Simulation summary

| Crystal | Symmetry | Case | Theory | Remark | Result | expt. |
|---|---|---|---|---|---|---|
| Zr3O3N2 | Cm | T/K = 300 | r²SCAN | - | lattice thermal conductivity 11 W/(m·K); k_L (no isotope scattering) 11 W/(m·K); lattice thermal conductivity including grain-boundary scattering (100 nm grains) 6.2 W/(m·K); thermal diffusivity α (lattice only) 5.0 mm²/s; ρc_v 2.18 MJ/(m³ K); anharmonic phonon line width in % of frequency (heat-capacity-weighted average) 1.9 | - |
| GaY3O6 | Cmc21 | - | r²SCAN | - | phonon cut-off frequency ν_max 693 1/cm; highest LO phonon frequency at Γ 693 1/cm; average phonon frequency 338 1/cm; equivalent Debye temperature for the first phonon frequency moment 648 K; largest gap in the phonon spectrum 31 1/cm; vibrational energy at 0 K 62.8 meV atom⁻¹ | - |
| SrSiB2O6 | R-3 | - | r²SCAN | - | √⟨u_c²⟩ of O at 298 K 0.091 Å; root-mean-square displacement of oxygen perpendicular to the c axis at 298 K 0.068 Å | - |
| chalcopyrite AlAgS2 | - | - | r²SCAN | - | first moment of the normalized silver partial phonon density of states 68 1/cm; first moment of the normalized aluminum partial phonon density of states 328 1/cm; first moment of the normalized sulfur partial phonon density of states 263 1/cm | - |
| As2Se2S | C2/m | - | r2SCAN+rVV10 | - | avg. on-site spring constant k of As 112 N/m; avg. on-site spring constant k of Se 94 N/m; avg. on-site spring constant k of S 93 N/m | - |
| SnSrF4 | P4/nmm | - | r2SCAN and r2SCAN+rVV10 | - | ion-clamped dielectric constant 3.08; ionic contribution to the dielectric constant 19.2; optical index n 1.76; Δn 0.128; reflectivity below the band gap 0.075; α_e 8.99 Å³ per formula unit | - |
| SrS | Pm-3m | electrons | HSE06 + spin-orbit coupling | - | maximum PF/τ at 300 K with a Seebeck coefficient of at least 100 μV/K in magnitude 10 ×10¹⁰ W/(m K² s) | - |
| TaLi7O6 | R3 | - | r²SCAN | signs depend on the cell's orientation | piezoelectric stress coefficient e11 0.34 C/m2; piezoelectric stress coefficient e14 0.04 C/m2; piezoelectric stress coefficient e15 -0.27 C/m2; piezoelectric stress coefficient e22 -0.41 C/m2; piezoelectric stress coefficient e31 -0.12 C/m2; piezoelectric stress coefficient e33 -0.06 C/m2 | - |
| BiGa4As3 | Amm2 | - | r2SCAN + spin-orbit coupling | The undoped crystal's own electrons and holes change the coefficient by 10 μV/K or more up to 10¹⁹ per cm³ at 300 K, up to 10²⁰ at 600 K and up to 10²⁰ at 900 K, and the second set's often at heavier doping and lower temperature too. Those values, of which some even have their sign reversed, hang on the overlap, and on giving electrons and holes the same relaxation time. r2SCAN can close a real gap. HSE06 gives these bands a gap of 0.04 eV | intrinsic σ/τ at 300 K 2.1 ×10¹⁸ per Ω m s; intrinsic σ/τ at 600 K 4.7 ×10¹⁸ per Ω m s; intrinsic σ/τ at 900 K 8.3 ×10¹⁸ per Ω m s | - |
| CsGd2Ag3Se5 | Cmcm | at 300 K | r2SCAN+rVV10 | - | upper cut-off frequency enclosing 50% of the integrated spectral thermal conductivity κ(ω) 27 1/cm; upper cut-off frequency enclosing 90% of the integrated spectral thermal conductivity κ(ω) 64 1/cm | - |
| CuPbAsO4 | P-1 | - | r²SCAN | - | Fröhlich α (electrons) 2.87; electron polaron stabilization energy 102 meV; electron polaron mass 1.5 m_e; Fröhlich polaron coupling constant for holes 8.00; mean longitudinal optical phonon energy 34 meV | - |
| ScZr3N4 | Pm-3m | - | r²SCAN | - | phonon cutoff energy 67 meV | - |
| L12 SnPt3 | - | - | r²SCAN | - | scattering efficiency per unit path length and solid angle of the strongest Raman peak 0 ×10⁻⁹ per cm per sr; total Raman scattering efficiency 0 ×10⁻⁹ per cm per sr | - |
| Ba4TiSb4 | P42/nmc | - | r2SCAN and r2SCAN+rVV10 | - | static relative permittivity 17 | - |
| ZnSrOSe | Cmc21 | - | r²SCAN | - | max. thickness-shear k² 4.3 %; maximum effective transverse piezoelectric coefficient e_31,f 0.43 C/m2; highest piezoelectric harvester figure of merit 2.1 GPa | - |
| BiCr2SbO8 | Cmmm | - | r2SCAN+U | without LO-TO splitting | highest phonon wavenumber at q = 0 (without LO–TO splitting) 745 1/cm | - |
| SnSrS3 | Pnma | hole carriers | HSE06 + spin-orbit coupling | - | thermoelectric power (TEP) at 600 K with doping of 1e+18 per cubic centimetre 677 μV/K; thermoelectric power (TEP) at 600 K with doping of 1e+19 per cubic centimetre 479 μV/K; thermoelectric power (TEP) at 600 K with doping of 1e+20 per cubic centimetre 281 μV/K; thermoelectric power (TEP) at 600 K with doping of 1e+21 per cubic centimetre 94 μV/K | - |
| BiSbTeSe2 | R3m | - | r2SCAN and r2SCAN+rVV10 | - | static relative permittivity 76 | BiSbTeSe2 (alloy, R-3m): static permittivity 200 (in the basal plane, Drude-Lorentz fit of far-infrared reflectivity) |
| BiSeI | Pnma | holes | r2SCAN + spin-orbit coupling | The undoped crystal's own electrons and holes change the coefficient by 10 μV/K or more up to 10¹⁸ per cm³ at 900 K, and the second set's often at heavier doping and lower temperature too. Those values hang on the gap, and on giving electrons and holes the same relaxation time. r2SCAN usually makes a gap too narrow. HSE06 gives these bands a gap of 1.39 eV | maximum S²σ/τ at 300 K 12 ×10¹⁰ W/(m K² s); maximum S²σ/τ at 600 K 23 ×10¹⁰ W/(m K² s); maximum S²σ/τ at 900 K 33 ×10¹⁰ W/(m K² s) | - |
| NH4MnAs3S6 | R3 | - | r2SCAN and PBEsol+U | - | longitudinal piezoelectric e constant maximised over direction 0.38 C/m2; max. longitudinal piezo coefficient d 19.3 pC/N; absolute value of the hydrostatic piezoelectric charge coefficient 13.1 pC/N; maximum longitudinal piezoelectric voltage coefficient g_33* 194 mV m/N; maximum thickness-mode electromechanical coupling coefficient k_t² 6.3 %; maximum effective transverse piezoelectric coefficient e_31,f 0.25 C/m2 | - |
| ordered Mg0.5Zn0.5S | Pmn21 | - | r²SCAN | - | first moment of the normalized magnesium partial phonon density of states 266 1/cm; first moment of the normalized zinc partial phonon density of states 144 1/cm; first moment of the normalized sulfur partial phonon density of states 255 1/cm | - |
| MoVAlO7 | Pnma | T/K = 600 | r²SCAN | - | lattice thermal conductivity 1.8 W/(m·K); k_L (no isotope scattering) 1.8 W/(m·K); lattice thermal conductivity including grain-boundary scattering (100 nm grains) 1.8 W/(m·K); thermal diffusivity α (lattice only) 0.70 mm²/s; ρc_v 2.62 MJ/(m³ K); anharmonic phonon line width in % of frequency (heat-capacity-weighted average) 6.9 | - |
| Li2SrGeS4 | I-42m | at 600 K | r²SCAN | - | cubic-to-harmonic force ratio in percent at classical thermal displacements 25; 100 × τ_4ph⁻¹/τ_total⁻¹ for heat-carrying modes 14; tunnelling contribution as a percentage of thermal conductivity 14 | - |
| FeZnCu4Ge2S8 | Amm2 | T/K = 600 | r²SCAN | - | lattice thermal conductivity 3.9 W/(m·K); k_L (no isotope scattering) 3.9 W/(m·K); lattice thermal conductivity including grain-boundary scattering (100 nm grains) 2.3 W/(m·K); thermal diffusivity α (lattice only) 1.8 mm²/s; ρc_v 2.18 MJ/(m³ K); anharmonic phonon line width in % of frequency (heat-capacity-weighted average) 5.5 | - |